Computed values

Formula & Symmetry & Case & Functional & Remark & Computed band gap [eV] & expt. \\
\hline
Co2BaF6 & P-31m & - & r2SCAN0 & - & 6.40 & - \\
Zn2BeS3 & Imm2 & - & DFT-HSE06 & - & 4.05 & - \\
NiAs-type MgS & - & - & TASK & - & 5.51 & - \\
SnGe2Pb5 & R3m & - & WC & - & 0.00 & - \\
ScSrBa2 & F-43m & - & HISS+SOC & - & 0.00 & - \\
ZrYB4 & Immm & - & DFT-r2SCAN & - & 0.00 & - \\
Al3Pd2Ru & P4/mmm & - & HISS & - & 0.00 & - \\
Ti2CSi MAX phase & - & +1.5% (0001) biaxial strain, out-of-plane dimension fixed & HISS & - & 0.00 & - \\
As2Se3 & P-3m1 & - & HSE06+D3 & - & 0.96 & As2Se3 (amorphous): optical gap = 1.73 eV (300 K, bulk glass) \\
Pt3Ti5 & Im-3m & at the lattice parameters of Ti5Rh3 & DFT-HSE06 & - & 0.00 & - \\
AlPtCuMg & F-43m & - & r2SCAN+SOC & - & 0.00 & - \\
In4P3Sb & P3m1 & - & WC & - & 0.00 & - \\
PbS & P2_1/m & - & DFT-HSE06 & - & 1.45 & PbS (rock salt): band gap = 0.4 eV (end member of PbS-SrS alloy series) \\
InAl2As2P & P3m1 & - & DFT-r2SCAN & - & 1.32 & - \\
Mg4STe3 & Amm2 & - & DFT-PBEsol & - & 1.57 & - \\
HfSiGe2O8 & Cmmm & on the lattice of HfTiGe2O8 & OFR2 & - & 1.82 & - \\
ZnTe & P6_3mc & at 1 gigapascals & DFT-HSE06 & - & 2.28 & ZnTe (cubic, F-43m) at ambient pressure: band gap = 2.2 eV (298 K) \\
Ga6PdNd & P4/mmm & - & DFT-PBEsol & - & 0.00 & - \\
GaZn2AuLa & F222 & - & DFT-HSE06 & - & 0.00 & - \\
CuLaO3 & R-3c & - & M11-L & - & 0.00 & - \\
AgSrSb & P6_3mc & at the lattice parameters of CaAgSb & PBE0 & doubtful: the step to a band edge, which was taken from another method's bands, may not hold here & 1.19 & - \\
ZnLiSr & P4/nmm & at the lattice parameters of SrMgZn & DFT-HSE06 & - & 0.00 & - \\
SnTa2Mg & P4/mmm & at the lattice parameters of MgZr2Sn & DFT-HSE06 & - & 0.00 & - \\
CrLiO2 & Cmcm & - & DD-r2SCANH & - & 5.11 & - \\
YNaO2 & P6_3/mmc & uniaxially strained by +2% along [11-20], zero transverse strain & BLYP & - & 3.68 & - \\
Ca2Au3 & P-3m1 & - & DFT (LDA) & - & 0.00 & - \\
V3WN4 & Pmm2 & - & mBEEF & - & 0.00 & - \\
In2Ba3O6 & I4/mmm & +1% isotropic strain within the (110) plane & r2SCAN+D3(BJ)-ATM & - & 1.33 & unstrained In2Ba3O6 (tetragonal, I4/mmm): band gap = 2.8 eV (powder) \\
GaAlB2P4 & Amm2 & -3% biaxial strain in the (001) plane & vdW-DF2 & - & 0.84 & - \\
AlZnAsSe & R3m & - & DFT-PBEsol & - & 1.32 & - \\
Cd2Si2P3As & C2 & - & GW (G0W0 from HSE06) & - & 1.99 & - \\
Li2MgBr2Cl2 & Cmmm & - & r2SCAN+D3(BJ)-ATM & - & 5.93 & - \\